Simulation summary

At the HSE06 level, GeSi8C [R3m, No. 160] ((10-10) plane strained biaxially by +1%) shows a V/N of 19 Å³ per atom.

At the r²SCAN level, ilmenite-type MgGeO3 [R-3] (-3% uniaxial strain along [0001]) shows a V/N of 10 Å³ per atom. In the lab, unstrained MgGeO3 (R-3) shows a volume of 9.67 Å³/atom (diffraction).

At the LDA level, Ag2B [P63/mmc] shows a V/N of 13 Å³ per atom.

According to PBEsol, ordered Ba0.5Sr0.5Te [P4/mmm, No. 123] has a V/N of 39 Å³ per atom.

According to HSE06, CuAlSSe [I212121] has a V/N of 20 Å³ per atom.

At the optPBE-vdW level, PdAlO2 [P63/mmc] shows a V/N of 11 Å³ per atom.

At the r²SCAN level, tetragonal WO3 [P4/ncc, No. 130] (-3% strain applied along the [110] axis) shows a V/N of 13 Å³ per atom. Experiment gives unstrained WO3 (P4/ncc) a volume of 13.74 Å³/atom (diffraction).

According to PET-OMat-S (machine-learned potential), Mn5Pt [Cmmm, No. 65] has a V/N of 13 Å³ per atom.

At the r²SCAN level, ZnLaLuSiO6 [R3, No. 146] shows a V/N of 11 Å³ per atom.

According to r²SCAN+SOC, φ-AgIn2 [I4/mcm] has a V/N of 22 Å³ per atom. Measurements on AgIn2 (I4/mcm) find a volume of 22.17 Å³/atom (diffraction).

At the PET-OMat-S (machine-learned potential) level, LaScPt2Zn [F222] shows a V/N of 21 Å³ per atom.

According to LDA, CdRh2 [Fd-3m, No. 227] has a V/N of 16 Å³ per atom.

At the r²SCAN+D3(BJ)-ATM level, Cu2InGaO4 [Pmma, No. 51] shows a V/N of 12 Å³ per atom.

At the LDA level, In3GaSe2S2 [R3m, No. 160] shows a V/N of 25 Å³ per atom.

According to r²SCAN+SOC, Ti3W [Pm-3n] has a V/N of 17 Å³ per atom.

According to r²SCAN+D3(BJ), Ge (under an applied pressure of 3 GPa) has a V/N of 22 Å³ per atom. Measurements on Ge (Fd-3m) at ambient pressure find a volume of 22.64 Å³/atom (298 K, diffraction).